First-principles data

According to DFT-PBEsol, LaMn2GeSi (space group No. 107) (+1% biaxial strain in the (001) plane) has a net magnetic moment of 0.71 μB per atom. According to DFT-HSE06, namansilite (NaMnSi2O6) (spins ferromagnetic) has a largest spin moment on one atom of 3.303 μB. According to DFT-HSE06, LaCdPS (space group R-3m) (+5.4% shear strain between [0001] and [1-100]) has a theoretical smallest direct gap of 1.256 eV. According to r2SCAN+rVV10, Ni2PdCuIn8 (space group No. 89) has a formation energy of -0.20 eV per atom. At the SCAN level, NaPbRhH6 (space group No. 216) shows a volume of 11.1 Å³ per atom. At the DFT-PBEsol level, Ba3CaGe2O8 (space group No. 164) shows a volume of 16.0 Å³ per atom. According to HISS, Co3CuIn4 (space group No. 156) has a net magnetic moment of 0.77 μB per atom. According to PET-OMat-S+D3(BJ) (machine-learned potential), ZrSn2S2Se4 (space group No. 8) has a shear modulus (Hill average) of 16.91 GPa, a Young's modulus (Hill average) of 43.26 GPa and a Poisson's ratio (Hill average) of 0.279. At the DFT-HSE06 level, KTlHg2Sb2 (space group No. 164) shows a theoretical band gap of 0.00 eV. According to DFT-r2SCAN, Co3Ru (space group P-6m2) has a density of states within about 0.2 eV of the Fermi level of 0.943 states/eV per atom, a mean Fermi velocity of 3.344 10⁵ m/s, a spin polarisation near the Fermi level of -21.88 % and a largest spin moment on one atom of 1.935 μB. At the optB88-vdW level, LaFeIrSi2 (space group No. 22) (F222 order) (remark: doubtful: it includes the strain energy of another functional's geometry) shows an energy relative to the I-4m2 order of -5.643 meV/atom. According to r2SCAN+SOC, Ni2In-type MnFeGe (space group P63/mmc) has a net magnetic moment of 1.95 μB per atom. According to HSE06+D3, Hf4SnS7Se3 (space group No. 156) (+2.4% uniaxial strain along [11-20], other dimensions held) has a mean distance to the nearest neighbour of 2.561 Å, a shortest distance from Se to its first shell of neighbours of 2.651 Å and a longest distance from Se to its first shell of neighbours of 2.675 Å. At the DFT-HSE06 level, LuYO4 (space group No. 8) (remark: doubtful) shows a mean electron effective mass of 1.00 electron masses. According to DFT-PBEsol, CoPt (space group No. 62) has a formation energy of -0.05 eV per atom. In the lab, CoPt (P4/mmm) shows a formation enthalpy of -0.13 eV/atom (thermochemical compilation). According to rVV10, HfSHCl (space group No. 160) has a mean electron effective mass of 0.79 electron masses.